MgCoGa2(010) surface in Cmcm was studied in r²SCAN, where its adsorption energy of the undissociated NH3 molecule with the r²SCAN meta-GGA equals -1.06 eV. Within r²SCAN, BaAg3Ga2 in Cmcm is found to have an incompressibility of 58 GPa. Within r²SCAN, a neutral vacancy on the S sublattice in Na3AgS2 in Ibam (S-rich) is found to have a formation enthalpy of 3.75 eV. Tl2Hg3Te4 in C2/c was studied in a search for surface states (r²SCAN+rVV10), where its computed intrusion of empty surface bands into the bulk gap equals 0.00 eV, its computed energy by which filled surface states extend into the bandgap equals 0.00 eV and its computed total in-gap energy width of surface states equals 0.00 eV. UIr in Cmcm was studied in r²SCAN, where its current spin polarization (I_maj − I_min)/(I_maj + I_min) equals 0.00 %, its minimum plasma energy ħω_p over all directions equals 2.35 eV, its largest plasma energy ħω_p along any direction equals 3.71 eV, its resistivity–mean free path product equals 13.6 10⁻¹⁶ Ω m², its resistivity–mean free path product along the most favorable axis equals 9.5 10⁻¹⁶ Ω m² and its ρ × λ (worst-case axis) equals 21.7 10⁻¹⁶ Ω m². Within r²SCAN+rVV10, cubic calcium difluoride is found to have a heat of formation of -4.30 eV/atom. Experiment gives it a formation enthalpy of -1219.6 kJ/mol, or -4.2134 eV/atom. InGa2N3 in P63mc was studied in r²SCAN, where its r2SCAN-calculated ε_inf equals 6.38. Experimentally, InGa2N3 (alloy, P63mc) has an electronic permittivity of 5.48 (film, NIR-UV spectroscopic ellipsometry). Within r²SCAN, ordered Ta0.625Nb0.375(103) surface in P4/mmm is found to have a work function of 4.42 eV. Ca3Ga2N4 in C2/c was studied in r²SCAN+rVV10, where its elongation ratio of the Wulff shape equals 1.13, its ECS flatness equals 1.007, its fraction of the Wulff shape covered by the predominant {hkl} family equals 21 %, its mean specific surface energy of the Wulff polyhedron equals 1.35 J/m2, its ΔEf (5 nm particle) equals -0.847 eV/atom and its sphericity of the Wulff shape equals 0.92. Ag2SnTe2Se(100) surface in Cmc2_1 was studied in r²SCAN+rVV10, where its electron affinity (semilocal DFT) equals 4.89 eV and its semilocal IP equals 5.05 eV. Within r²SCAN, PmBi2 in Pnma is found to have a minimum swap energy ΔE_swap over pairs of unlike atoms of 1.66 eV. Within r²SCAN+U, Cu2CoO4 in Fd-3m is found to have a magnetic moment of 0.14 μ_B/atom. Within LDA, SbAs in R3m is found to have a mass density of 6.67 g/cc, a decomposition energy ΔEd (compound minus competing phases) of 6 meV atom⁻¹ and a density of states at the Fermi level of 0.11 per eV per atom. In experiments on SbAs (allemontite, R-3m), the density is 6 g/cm³. Within r²SCAN, Ca12Ga14O33 in I-4 is found to have a magnetic moment of 0.00 μ_B/atom. Within r²SCAN, fluorite-type AuGa2 is found to have a heat of formation of -0.23 eV/atom. Within r²SCAN+rVV10, the (10-11) surface of CdGeO3 ilmenite in R-3 is found to have a γ_surf of 1.22 J/m2.